Computed values

| formula | symmetry | system | theory | remark | result | experiment |
|---|---|---|---|---|---|---|
| Sr2LaTaO6 | R-3, #148 | with the lattice vectors of Ba2LaTaO6 | HSE06+BSE | doubtful | binding energy E_b of the lowest-energy direct exciton 0.895 eV; lowest dipole-allowed exciton energy 4.777 eV; RI at 589 nm (incl. excitons) 2.133 | - |
| C18H10F2N2O4 | P21/c, #14 | - | rVV10 | - | atomic volume 9.7 Å³/atom | volume 10.41 Å³/atom (293 K, diffraction) |
| monoclinic Gd2O3 | C2/m | - | PBEsol | doubtful | effective mass of electrons 3.65 m_e | - |
| MgCu2HfTe4 | I-42m, #121 | - | WC | - | lowest ω_opt(Γ) (< 0 if imaginary) 34.48 cm⁻¹ | - |
| Ca2CdO3 | C2/m | - | r2SCAN | - | ΔH_f -2.60 eV atom⁻¹ | - |
| InGaAl3Sb5 | R3m | +3% biaxial strain in the (0001) plane | HSE06 | - | computed minimum direct energy gap 0.470 eV | - |
| Zn2HgS2Te | I-4m2, #119 | external pressure of 1.5 GPa | MACE-MPA-0+D3(BJ) (machine-learned potential) | - | atomic volume 23.9 Å³/atom | - |
| TiAu3 | Pm-3m, #221 | - | r2SCAN | - | calculated density 15.13 g cm⁻³; average nearest-neighbor distance 2.916 Å; cell parameter a 4.124 Å; average nearest-neighbor distance at the 12-coordinate Au site 2.916 Å | - |
| Ta2Co2AlP | I-42d, #122 | - | PBEsol | - | computed energy gap 0.73 eV | - |
| CaRuO4 | I41/amd, #141 | - | r2SCAN | - | total magnetic moment per atom 0.00 μ_B/atom | - |
| PbHfSiO5 | C2/c, #15 | -0.75% (100) biaxial strain | HSE06 | - | computed minimum direct energy gap 4.878 eV; hole effective mass (harmonic mean over directions) 1.070 m_e | - |
| LaY2RhPd2In3 | Amm2 | - | MACE-MPA-0 (machine-learned potential) | - | atomic volume 22.9 Å³/atom | - |
| YbAsO4 | I41/amd, #141 | under uniaxial strain of +1.5% in the [001] direction | r2SCAN | - | atomic volume 12.6 Å³/atom | unstrained YbAsO4 (I41/amd): volume 12.64 Å³/atom (293 K, diffraction) |
| IF5 | Cmc21 | +1% biaxial strain in the (001) plane | HSE06+D3 | - | cell parameter a 6.721 Å; b 7.241 Å; lattice parameter c 8.496 Å; calculated density 3.565 g cm⁻³; average nearest-neighbor distance 1.863 Å; smallest first-neighbour distance of fluorine 1.817 Å | unstrained IF5 (C2/c): density 3.75 g/cm³ (273 K) |
| HfNbF6 | Fm-3m, #225 | - | PBEsol | doubtful: a missing or small moment may come from starting with too little spin, or none | DOS within ~0.2 eV of E_F 1.211 states/eV per atom | - |
| Xe | Im-3m, #229 | external pressure of 4 GPa | rVV10 | - | enthalpy difference with respect to fcc 26.16 meV/atom | - |
| Ca4LiSn2 | R-3m, #166 | - | r2SCAN | - | atomic volume 30.7 Å³/atom | - |
| Fe3CoNi8 | Cmmm, #65 | +1.5% (001) biaxial strain | MEAM (force field) | - | E_strained − E_unstrained 4.564 meV/atom; direction-averaged in-plane stress σ_ip (positive for tension) 4.240 GPa | - |
| GdSc2ZnN | P4/mmm, #123 | external pressure of 5 GPa | PBEsol+SOC | - | DOS within ~0.2 eV of E_F 0.763 states/eV per atom; highest spin magnetic moment among all atomic sites 6.821 Bohr magnetons; largest single-atom μ_orb (magnitude) 0.015 Bohr magnetons | - |
| Y3FeGa5 | P-62m, #189 | - | PBEsol | - | ΔH_f -0.60 eV atom⁻¹ | - |
| WCr2PtN | P4/mmm, #123 | - | HSE06 | - | DOS within ~0.4 eV of E_F 0.498 states/eV per atom; highest spin magnetic moment among all atomic sites 2.522 Bohr magnetons | - |
| AgAu3Bi4O8 | R-3m | - | PBEsol | - | elastic stiffness coefficient c13 97.56 GPa; elastic stiffness coefficient c33 203.3 GPa; elastic stiffness coefficient c44 6.62 GPa; ν (Hill average) 0.423; speed of sound (longitudinal, polycrystalline) 3.638 km s⁻¹; transverse acoustic velocity v_T in polycrystalline form 1.329 km s⁻¹ | - |
| Nb4W | I4/m, #87 | - | r²SCAN+SOC | - | computed energy gap 0.00 eV | - |
| V4CdO10 | Amm2, #38 | +1.5% strain along [001], no Poisson relaxation | r2SCAN | - | computed energy gap 0.00 eV | - |
| RuFeIr4 | Pmmm | - | WC | - | total magnetic moment per atom 0.31 μ_B/atom | - |
| MnTiCl6 | R-3 | +3.38% shear strain between [11-20] and [0001] | PBEsol+SOC | - | highest spin magnetic moment among all atomic sites 4.371 Bohr magnetons; largest single-atom μ_orb (magnitude) 0.003 Bohr magnetons | - |
| Fe | Fm-3m, #225 | parallel spin alignment | HSE06 | - | DOS within ~0.4 eV of E_F 0.483 states/eV per atom; spin polarisation of the electronic states near the Fermi level -65.52 %; highest spin magnetic moment among all atomic sites 2.743 Bohr magnetons | Fe (γ (fcc), Fm-3m): ordered moment 0.7 μB (for Fe, approximate, metastable γ-Fe at low temperature) |
| HfRh | P4/mmm, #123 | - | HSE06 | - | DOS within ~0.2 eV of E_F 0.606 states/eV per atom; mean magnitude of the group velocity on the Fermi surface 7.996 10⁵ m/s | - |
| Sn2HfGeO6 | R3, #146 | - | r²SCAN+rVV10 | - | calculated density 6.181 g cm⁻³; average nearest-neighbor distance 1.970 Å; cell parameter a 5.152 Å; lattice parameter c 20.49 Å; average nearest-neighbor distance at the 6-coordinate Ge site 1.907 Å | - |
| Mg2SiO4 | Cmc21, #36 | - | LDA | - | computed minimum direct energy gap 4.876 eV | Mg2SiO4 (forsterite, Pnma): band gap 8.4 eV (single crystal) |
| PdNiSn4 | P4/mmm, #123 | +2.25% strain along [001], no Poisson relaxation | r2SCAN | - | DOS within ~0.2 eV of E_F 0.399 states/eV per atom; E_strained − E_unstrained 4.476 meV/atom; uniaxial normal stress (compression negative) 2.961 GPa | - |
| C15 CaPd2 | - | - | PBEsol | - | atomic volume 18.3 Å³/atom | - |